Computed values

Within BEEF-vdW, SnGe3S8 in C2/m is found to have a volume of 22.8 Å³/atom.

MoCu₂Br₆ in R3̄ was studied in r2SCAN+D3(BJ), where its volume equals 25.6 Å³/atom.

AlCd₂AuSe₄ in I4̄2m was studied in PBEsol, where its volume equals 25.9 Å³/atom.

Within SG4, AlGaN₂ in P4̄m2 (pressurized to 2.5 GPa) is found to have a volume of 10.7 Å³/atom.

V₂CSi in Pmn2₁ was studied in MACE-MPA-0 (machine-learned potential), where its volume equals 11.6 Å³/atom.

tellurium trioxide in R3̄c was studied in r2SCAN+D3(BJ), where its volume equals 11.3 Å³/atom. As measured, it has a volume of 11.27 Å³/atom (diffraction).

Within r2SCAN, Hg₂BeTe₃ in Cmc2₁ is found to have a volume of 30.4 Å³/atom.

Within PBEsol, Ca₄TeO₃ in Pm3̄m is found to have a volume of 19.2 Å³/atom.